Computed values

| crystal | space group | expt. | functional | formation energy [eV per atom] |
|---|---|---|---|---|
| cubic CdSe | F-43m | CdSe (α, P63mc): formation enthalpy = -143.1 kJ/mol (298 K) | revPBE+D3 | -0.5 |
| orthorhombic LaInO3 | - | - | HSE06+D3 | -2.7 |
| Ag8GeS6 | Pna2_1 | formation enthalpy = -310 kJ/mol (298 K, EMF) | revPBE+D3 | -0.1 |
| CsCl-type ScRh | - | formation enthalpy = -189 kJ/mol | HSE06 hybrid DFT | -1.2 |
| CsYTe3O8 | R-3 | - | DFT (PBEsol) | -1.8 |
| BaMgF4 | Cmc21 | - | RPBE | -3.6 |
| chalcopyrite CdSnAs2 | - | formation enthalpy = -60.7 kJ/mol | DFT (PBEsol) | -0.1 |
| orpiment (As2S3) | - | formation enthalpy = -85.8 kJ/mol (α, orpiment, 298.15 K) | HSEsol | -0.2 |
| iridarsenite (IrAs2) | - | - | OFR2 | -0.5 |
| SrB6 | Pm-3m | formation enthalpy = -50.4 kcal/mol (298 K) | r2SCAN+D3 | -0.5 |
| monoclinic NiP2 | C2/c | formation enthalpy = -129.3 kJ/mol (298 K, relative to white phosphorus) | BLYP | -0.3 |
| CdSb-type ZnSb | - | formation enthalpy = -14.6 kJ/mol | r2SCAN+rVV10, corrected for spin-orbit coupling | -0.1 |
| hexagonal perovskite Ba5Nb4O15 | - | - | r2SCAN+D4 | -3.3 |
| LaOs2 | P63/mmc | - | vdW-DF2 | -0.2 |
| CsB3O5 | P2_12_12_1 | - | optB88-vdW | -2.6 |
| rutile NiF2 | P4_2/mnm | formation enthalpy = -651.5 kJ/mol (298 K) | vdW-DF3-opt2 | -1.8 |